How well do first-principles methods describe LiYS2 (R-3m)?

Lattice constant a. Calculations give 3.908 Å with DFT-PBE, 3.904 Å with DFT-r2SCAN and 3.862 Å with DFT-PBEsol. Measurements give 3.898 Å.

Lattice constant c. Calculations give 18.21 Å with DFT-PBEsol, 18.48 Å with DFT-r2SCAN and 18.52 Å with DFT-PBE. Measurements give 18.56 Å.